Calculated properties

Compound & Space group & System & lab value & Method & Remark & net magnetic moment μ [Bohr magnetons per atom] \\
\hline
CoNiPt & Imm2 & (010) face, 3.6-Å-thick slab & - & vdW-DF-cx & - & 1.05 \\
MnSb2Ti & P-3m1 & - & - & DFT (PBEsol) & - & 0.92 \\
GdGe2Y & Amm2 & - & - & LDA+U & - & 1.81 \\
AlBiO6Ti2 & R3 & - & - & DFT (PBE) & - & 0.15 \\
FeTaO4 & Cmcm & - & - & hybrid DFT (HSE06) & - & 0.83 \\
face-centered cubic Co & - & - & saturation moment per atom 1.7 μB (fcc, bulk phase value) & DFT-LDA & - & 1.57 \\
CoFe & Cmme & (001) face, 7.9-Å-thick slab & - & DFT (PBEsol) & - & 2.18 \\
PdRh & - & (110)-oriented film, ~8 Å thick ({100} of the parent cubic lattice), outermost Pd replaced by Fe & - & DFT (PBE) & - & 1.13 \\
O3-type CrNaS2 & R-3m & (11-20) face, 7.1-Å-thick slab & - & HSEsol & - & 0.75 \\
FeMoSi2 & - & (001)-oriented film, about 9 Å thick, orientation given in the ordered crystal's axes, with tantalum in place of the outermost molybdenum & - & DFT (PBE) & - & 0.15 \\
B2CoFe & P21/m & - & - & DFT (r2SCAN) & - & 0.31 \\
Be3Mn & Pm-3m & (111) face, 5.6-Å-thick slab & - & DFT (r2SCAN) & - & 0.52 \\
güggenite (Cu2MgO3) & - & (100) face, 4.1-Å-thick slab & - & PW91 & doubtful & 0.27 \\
CuNi & P-6m2 & - & - & DFT (r2SCAN) & - & 0.12 \\
Fe & - & (001)-oriented film, ~10 Å thick, outermost Fe replaced by Ru & - & DFT (PBEsol) & - & 1.83 \\
Ni & - & (111) face, 10.2-Å-thick slab & - & DFT (r2SCAN) & - & 0.76 \\
gupeiite (Fe3Si) & - & (110) face, 5.9-Å-thick slab & - & BLYP & - & 1.53 \\
NiFe & - & (001) film, about 9 Å thick ({10-10} on the underlying hexagonal axes) & - & LDA (VWN) & - & 1.64 \\
CoNiPdPt & Pm & - & - & rVV10 & - & 0.81 \\
full-Heusler Fe2SnTi & - & (110) face, 6.3-Å-thick slab & - & DFT (r2SCAN) & doubtful & 0.80 \\
lacunar spinel GaS8V4 & F-43m & (001) face, 4.9-Å-thick slab & - & DFT (PBE) & - & 0.23 \\
AgCoCu & I4mm & - & - & DFT-LDA & - & 0.50 \\
O3Pr2 & P-3m1 & - & - & DFT (r2SCAN) & - & 0.80 \\
MgO & - & (001)-oriented film, ~8 Å thick, outermost Mg replaced by Ni & - & r²SCAN+rVV10 & - & 0.50 \\
L12 MnPt3 & Pm-3m & (111) surface, 8.9 Å film & - & DFT (PBEsol) & - & 1.10 \\
CrPtSe4 & - & ultrathin sheet & - & DFT (PBE) & - & 0.39 \\
CoFe2Ni & Imm2 & (100) face, 7.4-Å-thick slab & - & DFT-LDA & - & 1.91 \\
As2Cl2CoP & C2 & ultrathin sheet, thickness of 2 layers & - & rev-vdW-DF2 & - & 0.17 \\
O2V & - & (100)-oriented film, ~9 Å thick, outermost O replaced by Se & - & DFT (PBEsol) & - & 0.34 \\
LiMnAs & P4/nmm & - & - & DFT (PBEsol) & not the ground state & 0.52 \\
HfTa2Si6 & - & (001) film, about 13 Å thick ({0001} on the underlying hexagonal axes), with V for the outermost Si & - & DFT (PBEsol) & - & 0.19 \\
perovskite YTiO3 & Pnma & - & saturation moment per atom 0.168 μB (orthorhombic GdFeO3-type perovskite, single crystal, 5 K, SQUID magnetometry) & hybrid DFT (HSE06) & - & 0.20 \\